Q: What does r2SCAN+rVV10 give for SbTeTh(0 0 1) surface (P4/nmm)?
A: The surface energy is 0.52 J/m2.

Q: What does r2SCAN+rVV10 give for cubic cesium tin bromide (Pm-3m)?
A: The volume is 38.5 Å³/atom.

Task: estimate the HSE (33% exact exchange) defect energies in mass action result for GaP containing 10^18.5 Be atoms/cm³, grown at 1000 °C and anion richness 0.6 (0 = anion-poor, 1 = anion-rich).
Answer: log10 of the holes per cm³ 18.41 and supersaturation -0.337 eV

Measurements on LaRuSi (P4/nmm) find a volume of 20.92 Å³/atom (diffraction).
Q: What does r2SCAN+rVV10 give for LaRuSi (P4/nmm)?
A: The volume is 21.2 Å³/atom.

Q: What does DFT-r2SCAN give for MoSn3Ti4 (P-31m)?
A: The volume is 18.7 Å³/atom.

Q: What does RPBE give for PPd8Zn2(0 0 1) surface (P4/mmm)?
A: The adsorption energy of H by RPBE is -0.34 eV, the adsorption energy of S by RPBE is -1.20 eV and the adsorption energy of H less that of S by RPBE is 0.85 eV.

Task: estimate the DFT-r2SCAN result for CoFeSi2 (P2_1).
Answer: net moment 0.26 μB/atom

Q: What does our DFT code (PBE-D4) give for Mg(pyrazine)2NbOF5 at +0.9% strain?
A: The free diameter at the neck is 3.54 Å, the binding of CO2 is 45.7 kJ/mol, the binding of C2H2 is 48.7 kJ/mol and the binding of Xe is 33.7 kJ/mol.

Task: estimate the DFT-HSE06 result for RaZnOTe (Cmcm).
Answer: calculated least direct gap 2.28 eV

Task: estimate the DFT-HSE06 result for KCuO2 (potassium cuprate(III)) (Cmcm).
Answer: calculated least direct gap 3.36 eV

Measurements on Au (fcc, Fm-3m) find a mean surface energy of 1.4 J/m² (solid surface tension).
Task: estimate the r2SCAN+rVV10 result for face-centered cubic gold(1 0 0) surface.
Answer: surface energy 1.39 J/m2

Task: estimate the the study of a defect (r2SCAN+rVV10, against HSE06's band edges) result for a H_i center in AsCaNa (F-43m).
Answer: defect's formation energy in mid-gap, under the growth that favours it 1.25 eV

Task: estimate the r2SCAN, against HSE06's band edges result for a H_i center in BaBe2N2 (I4/mcm).
Answer: defect's donor level, below the conduction-band bottom 0.44 eV, defect's acceptor level, above the valence-band top 1.88 eV and defect's deepest level, from the nearer band edge 0.44 eV

Task: estimate the DFT-r2SCAN result for Cu2LaRbSb2 (P-3m1).
Answer: energy of formation -0.70 eV/atom

Q: What does r2SCAN+rVV10 give for CdGaI3(0001) surface (P-31m)?
A: The surface energy is 0.04 J/m2.

Task: estimate the r2SCAN+rVV10 result for the (001) surface of ZrSiS (P4/nmm).
Answer: surface energy 0.58 J/m2

Q: What does DFT-HSE06 give for Cs4O3Zn (Aea2)?
A: The calculated least direct gap is 2.79 eV.

Task: estimate the VASP (PBE) result for the TiC electrode on 2.2-nm-thick HfO2 and 0.4-nm-thick SiO2 with 1 aluminum atom(s) in the capping plane, 3 oxygen-plane and 4 contact-plane sites unoccupied, and 3 oxygen atom(s) in the second plane.
Answer: threshold voltage 0.0272 V, channel charge 13.1 10¹²/cm² and effective work function 4.22 eV

Q: What does r2SCAN+rVV10 give for CeN2H2 (P-3m1) (no spin)?
A: The volume is 12.0 Å³/atom.

Q: What does DFT-r2SCAN give for Bi3Ni2Pd2Sb (Pmm2)?
A: The calculated band gap is 0.00 eV.

Task: estimate the DFT-r2SCAN result for PtThZn (Pnma).
Answer: volume 20.8 Å³/atom

Q: What does DFT-r2SCAN give for Ca5NaO8Ta (Immm)?
A: The density is 4.15 g/cm³, the energy above competing phases is 6 meV/atom and the cohesive energy is 5.95 eV/atom.

Task: estimate the r2SCAN+rVV10 result for MgAl2Cl8 (C2/c).
Answer: volume 25.3 Å³/atom

Q: What does DFT-PBE give for AsHgInTe (R3m)?
A: The energy of formation is -0.18 eV/atom.

Task: estimate the DFT-r2SCAN result for Al2LaPt (Cmcm).
Answer: density 7.52 g/cm³, energy above competing phases -19 meV/atom and states at Fermi level 0.41 per eV per atom

Task: estimate the DFT-HSE06 result for Be2O3Zn (Cmc2_1).
Answer: calculated band gap 5.13 eV

Task: estimate the DFT-r2SCAN result for CuGaPt2(1 1 2) surface (P4/mmm).
Answer: surface energy 1.70 J/m2

Task: estimate the DFT-r2SCAN result for NaSnF3 (sodium trifluorostannate) (Pnma).
Answer: energy of formation -2.60 eV/atom

Task: estimate the DFT-r2SCAN result for CdOSSr (P6_3mc).
Answer: density 4.77 g/cm³, energy above competing phases -18 meV/atom and cohesive energy 4.08 eV/atom

Q: What does DFT-r2SCAN give for the (11-20) surface of CoAl3O6 (R3) (no spin) (remark: may be polar)?
A: The surface energy is 2.35 J/m2.

Task: estimate the DFT code (r2SCAN) result for 550 °C-annealed GaP with a GaAs content of 30% and magnesium doping of 10^18 cm⁻³ (growth conditions: 1000 °C, anion share 0.9, 10^−1 bar hydrogen).
Answer: log10 of the holes per cm³ 17.91, acceptor level 0.0337 eV, log10 of the compensating charge per cm³ 15.66, log10 of the solubility per cm³ 19.12 and supersaturation -0.470 eV

Task: estimate the DFT-r2SCAN result for BBeIr6Sn5 (P-6).
Answer: net moment 0.00 μB/atom